{"formula": "rock-salt NaCl", "sg": "Fm3̄m, No. 225", "experiment": "a = 5.64 Å (298 K), density 2.2 g/cm³ (halite)", "xc": "r²SCAN", "lattice parameter a [Å]": 5.586, "volumetric mass density [g/cc]": 2.227, "mean nearest-neighbour (NN) spacing [Å]": 2.793}
{"formula": "α′-Ag₃In", "case": "at p = 5 GPa", "xc": "LDA", "average v_F [10⁵ m/s]": 12.52}